Simulation summary

DFT-r2SCAN gives Ba5Ga5Ge (space group P-6m2) an electronic density of states near the Fermi level (within about 0.4 eV) of 0.372 states/eV per atom.
DSH predicts that FrAgCu₂S₂ (space group C2/m) has a computed band gap of 3.6 eV.
PET-OMat-S (machine-learned potential) predicts that InZrN₂ (space group P4/mmm) (using the YZrN₂ cell parameters) has an elastic constant C44 of 39.25 GPa, a polycrystalline Poisson's ratio ν (Hill average) of 0.323, a longitudinal wave velocity of the polycrystalline aggregate of 5.537 km/s, a transverse acoustic velocity vT in polycrystalline form of 2.831 km/s and a θD^el of 398.9 K.
DFT-PBEsol gives LiIrSn₂O₆ (space group R3) a bulk modulus B of 127 GPa.
HSE06+D3(BJ) predicts that C4H4N8O2 (space group P21/c) (at 1.5 GPa) has an atomic volume of 9 Å^3/atom. Experimentally, C4H4N8O2 (P21/c) at ambient pressure has a volume of 10.03 Å³/atom (153 K, diffraction).
PET-OMat-S (machine-learned potential) gives SrAuP (space group I-4m2) a formation enthalpy of -0.8 eV per atom.
N12 gives Nb₄ZrC₄ (space group I4/m) a formation enthalpy of -0.7 eV per atom.
WC predicts that Pt₅Zn₃ (space group Cmmm) (ε = +2% along [001], all other strain components zero) has an electronic density of states near the Fermi level (within about 0.2 eV) of 0.536 states/eV per atom.
DFT (LDA) gives C₁₀H₄F₂O₂Te (space group Pnma) a conduction-band effective mass of 2.67 m0.
DFT-PBEsol predicts that YbFe₂Ge₂ (space group I4/mmm) (AFM, alternating (110) planes) has an atomic volume of 15 Å^3/atom.
DFT-HSE06 predicts that Sc₂O (space group P-3m1) (remark: doubtful: it includes the strain energy of another functional's geometry) has a formation enthalpy of -2.0 eV per atom.
r2SCAN+D3(BJ) gives HfTaSnSe₆ (space group Cm) (P = 3 GPa) an atomic volume of 23 Å^3/atom.
DFT-HSE06 predicts that Nb₂AlMo (space group Fm-3m) has a formation enthalpy of -0.2 eV per atom.
DFT-PBEsol predicts that ZrAl3-type Pd₃In (space group I4/mmm) (under biaxial strain of -1.5% in the (110) plane, other dimensions fixed) has an electronic density of states near the Fermi level (within about 0.2 eV) of 0.501 states/eV per atom, an energy relative to the unstrained structure of 8.982 meV atom⁻¹ and an avg. in-plane stress (+ = tension) of -6.326 GPa.
SOGGA predicts that tetragonal lanthanum vanadate (space group I4₁/amd) (uniaxially strained by +1% along [100]) has an atomic volume of 15 Å^3/atom. Measurements on unstrained LaVO4 (P21/c) find a volume of 13.90 Å³/atom (293 K, diffraction).
HISS gives LiAgSc₂Se₄ (space group I-4) a wavenumber of the lowest-lying optical phonon at the Brillouin zone centre (negative if imaginary) of 45.29 cm⁻¹.
DFT-PBEsol predicts that CaTlInPbCl₆ (space group R3) has a formation enthalpy of -1.4 eV per atom.
HISS gives NbGe₂ (niobium digermanide) (space group I4/mmm) (ε_biax = -0.75% in the (001) plane) an electronic density of states near the Fermi level (within about 0.2 eV) of 0.230 states/eV per atom, an average band velocity magnitude at EF of 9.066 10⁵ m/s, an energy relative to the unstrained structure of 2.325 meV atom⁻¹ and an avg. in-plane stress (+ = tension) of -2.912 GPa.
WC gives CsAuBr₂ (space group P4/nmm) a conduction-band effective mass of 0.19 m0.
DFT-PBEsol gives FeAu₃Cu (space group C2/c) a magnetic moment of 0.6 μ_B/atom.
DFT-r2SCAN predicts that ZnHfO₃ (space group R-3) (P = 6 GPa) (remark: doubtful) has a hole effective mass mh* harmonically averaged over directions of 1.590 m0.
DFT-PBEsol predicts that W5V3 (space group Cmmm) has a refractive index n (λ = 193 nm) of 0.993.
WC gives Sc₃Co₂Ga (space group P4/mmm) (non-spin-polarized) an electronic density of states near the Fermi level (within about 0.4 eV) of 0.621 states/eV per atom.
AM05 gives CuCAsS (space group R3m) a formation enthalpy of 0.8 eV per atom.
DFT-HSE06 predicts that Re₅Ga (space group Cmmm) has a computed band gap of 0.0 eV.
DFT-PBEsol gives Co2PtNi3 (space group P3m1) (-1.2% biaxial strain in the (0001) plane) a lattice constant a of 2.524 Å, a unit-cell edge length c of 12.26 Å, a density ρ of 12.01 g/cc, a mean NN distance of 2.454 Å, a shortest Pt–X distance (X in the first shell) of 2.524 Å and a distance from platinum to the furthest atom in its first coordination sphere of 2.646 Å.
DFT-r2SCAN gives WNi₇ (space group P-6m2) a formation enthalpy of 0.0 eV per atom.
DFT-PBEsol predicts that cubic inverse perovskite Ca₃GeO has an atomic volume of 21 Å^3/atom. Measurements on it find a volume of 21.14 Å³/atom (diffraction).
DFT-PBEsol predicts that AgCNO (space group Pnnm) has an optical transition energy (median) of 7.350 eV.
MACE-MPA-0 (machine-learned potential) gives Nb6MoRu (space group Pmmm) a wavenumber of the lowest-lying optical phonon at the Brillouin zone centre (negative if imaginary) of 127.8 cm⁻¹.
MACE-MPA-0 (machine-learned potential) predicts that Mn₂RuC₆P₆ (space group P-31m) has a wavenumber of the lowest-lying optical phonon at the Brillouin zone centre (negative if imaginary) of -78.20 cm⁻¹.
rev-vdW-DF2 predicts that TaSn₂PtS₈ (space group P3m1) has a formation enthalpy of -0.6 eV per atom.